Ruddlesden–Popper Co3La4O10 (P21/c) was studied in r2SCAN, where its volume equals 12 Å³ per atom.
Zr3O3N2 (Cm) was studied in r2SCAN, where its volume equals 14 Å³ per atom.
Within r2SCAN, a random alloy of CaSn0.267Ge0.733 (Cmcm) is found to have a volume of 26 Å³ per atom.
yttrium iridate (Fd-3m) was studied in r2SCAN, where its volume equals 12 Å³ per atom.
AgIn2AsTe2 (I-4m2) was studied in r2SCAN+rVV10, where its volume equals 32 Å³ per atom.
Within r2SCAN+rVV10, Ni3CaSr (P3m1) is found to have a volume of 23 Å³ per atom.
Within r2SCAN, Cu3Co(PO4)4 (Pm) is found to have a volume of 12 Å³ per atom.
HgTlICl2 (P21/m) was studied in r2SCAN+rVV10, where its volume equals 31 Å³ per atom.
Within r2SCAN+rVV10, bismuth arsenide (R3m) is found to have a volume of 28 Å³ per atom.
A random alloy of Ca2Ge0.25Si0.75O4 (Pnma) was studied in r2SCAN, where its volume equals 14 Å³ per atom.
CaYRhPd (F-43m) was studied in r2SCAN, where its volume equals 20 Å³ per atom.
A random alloy of AgGaSe0.208S1.792 (I-42d) was studied in r2SCAN, where its volume equals 22 Å³ per atom.
A random alloy of BeSe0.246S0.754 (F-43m) was studied in r2SCAN, where its volume equals 15 Å³ per atom.
Within r2SCAN, CrTiC (P-62m) is found to have a volume of 10 Å³ per atom.
Within r2SCAN, a random alloy of Lu2Ru1.25Sn0.75O7 (Fd-3m) is found to have a volume of 12 Å³ per atom.
Within r2SCAN, ScY3O6 (Ia-3) is found to have a volume of 14 Å³ per atom.
Within r2SCAN+rVV10, AgSbCl6 (C2/m) is found to have a volume of 26 Å³ per atom.
Within r2SCAN+rVV10, a random alloy of Ti0.5Sc0.5Te (P63/mmc) is found to have a volume of 24 Å³ per atom.
Within r2SCAN+U, a random alloy of Ca0.083Ni0.917Nb2O6 (Pbcn) is found to have a volume of 11 Å³ per atom.
A random alloy of Zn0.75Mg0.25WO4 (P2/c) was studied in r2SCAN, where its volume equals 11 Å³ per atom.
Within r2SCAN+rVV10, tetraindium tritelluride (Pnnm) is found to have a volume of 32 Å³ per atom. When In4Te3 (Pnnm) is measured, the volume is 31.62 Å³/atom (diffraction).
A random alloy of Bi0.5Lu1.5Ru2O7 (Fd-3m) was studied in r2SCAN, where its volume equals 12 Å³ per atom.
Within r2SCAN+U, a random alloy of V1.5Cr0.5O3 (C2/c) is found to have a volume of 10 Å³ per atom.
Within r2SCAN, a random alloy of Hf0.1Zr0.9O2 (P21/c) is found to have a volume of 12 Å³ per atom.
L12 GaFe3 (Pm-3m) was studied in r2SCAN, where its volume equals 12 Å³ per atom. When GaFe3 (Pm-3m) is measured, the volume is 12.67 Å³/atom (diffraction).
Within r2SCAN+rVV10, Sc2Ba2P2O (I4/mmm) is found to have a volume of 27 Å³ per atom.
Within r2SCAN+rVV10, ordered Cd0.875Zn0.125Te (F-43m) is found to have a volume of 34 Å³ per atom.
Within r2SCAN+rVV10, ordered CdSe0.75S0.25 (Pmn21) is found to have a volume of 28 Å³ per atom.
Within r2SCAN, a random alloy of ZnGa1.75Al0.25O4 (Fd-3m) is found to have a volume of 10 Å³ per atom.
A random alloy of In0.208Y1.792O3 (Ia-3) was studied in r2SCAN, where its volume equals 15 Å³ per atom.
GeSi2As3 (C2/m) was studied in r2SCAN+rVV10, where its volume equals 23 Å³ per atom.
A random alloy of Sr3Si0.75Ge0.25O (Pnma) was studied in r2SCAN+rVV10, where its volume equals 25 Å³ per atom.